Computed values

According to HSE06@PBE, zinc-blende cadmium sulphide (uniaxial strain ∥ [001]: -2%) has a calculated E<sub>g</sub> (direct) of 1.977 eV. In the lab, unstrained CdS (zincblende, F-43m) shows a band gap of 2.4 eV (300 K, direct).
According to GGA-PBEsol, hexagonal diamond Sn (space group P63/mmc) has a minimum optical phonon frequency ω<sub>min</sub> at the Γ point (imaginary modes negative) of 26.12 cm-1.
According to r²SCAN, tetragonal Hg<sub>2</sub>FI (space group No. 107) has an E<sub>form</sub> of -0.8 eV/atom.
According to SevenNet-0 (machine-learned potential), tetragonal BiScSr<sub>2</sub>O<sub>6</sub> (space group No. 123) has a compression modulus of 116 GPa.
At the GGA-PBEsol level, tetragonal NaBiS<sub>2</sub> (sodium bismuth sulfide) (space group No. 141) ((001) in-plane biaxial strain of +1%) shows a lattice constant a of 5.678 Å, a lattice parameter c of 11.56 Å, a density of 5.276 g/cm^3, an average nearest-neighbor distance of 2.803 Å, a d<sub>min</sub>(Bi–first shell) of 2.791 Å and a longest Bi bond length in the first coordination shell of 2.841 Å.
At the r²SCAN level, Mg3ZnS4 (space group P3m1) shows an E<sub>form</sub> of -1.5 eV/atom.
At the r²SCAN level, monoclinic Zn<sub>3</sub>MgO<sub>4</sub> (space group No. 6) ((010) in-plane biaxial strain of -0.75%) shows a longest Mg bond length in the first coordination shell of 1.959 Å and a strain perpendicular to the (010) plane of 0.728 %.
According to PET-OMat-S (machine-learned potential), cubic BaZrO3 (space group Pm-3m) (at 12 GPa) (remark: without LO-TO splitting) has a highest Γ-point phonon frequency of 557 cm-1. When BaZrO3 (cubic perovskite, Pm-3m) at ambient pressure is measured, the highest zone-centre phonon is 516 cm⁻¹ (single crystal, infrared reflectivity with Kramers-Kronig analysis).
At the GGA-PBEsol level, Sc2AlGaN4 (space group P3m1) shows a hole effective mass (harmonic mean over directions) of 4.180 m_e.
According to GGA-PBEsol, tetragonal SnZr<sub>3</sub>Ba<sub>4</sub>O<sub>12</sub> (space group No. 123) ((001) in-plane biaxial strain of +2%) has a V/N of 15 Å3/atom.
At the vdW-DF-C09 level, trigonal GaBNP (space group No. 156) (under 6 GPa pressure) shows a D(E) averaged from about 0.2 eV below to about 0.2 eV above E<sub>F</sub> of 0.158 states/eV per atom and an average v<sub>F</sub> of 12.16 10⁵ m/s.
According to GGA-PBEsol, marcasite-type ruthenium diarsenide has a V/N of 17 Å3/atom. Measurements on it find a volume of 16.61 Å³/atom (diffraction).
According to GGA-PBEsol, tetragonal AlLiZn (space group No. 99) has a minimum optical phonon frequency ω<sub>min</sub> at the Γ point (imaginary modes negative) of 107.0 cm-1.
At the CHGNet 0.3.0 (machine-learned potential) level, rhombohedral IrCoSr<sub>3</sub>O<sub>6</sub> (space group No. 167) (remark: without LO-TO splitting) shows a highest Γ-point phonon frequency of 565 cm-1.
At the revPBE level, MnCoNi6 (space group Pmm2) shows a total magnetic moment per atom of 1.1 Bohr magnetons per atom.
At the GGA-PBE level, trigonal TaSiC<sub>2</sub> (space group No. 156) (+2.25% strain along the [0001] axis, no transverse cell relaxation) shows a D(E) averaged from about 0.4 eV below to about 0.4 eV above E<sub>F</sub> of 0.368 states/eV per atom, a strain-induced change in total energy of 6.856 meV per atom and a uniaxial normal stress (compression negative) of 7.758 GPa.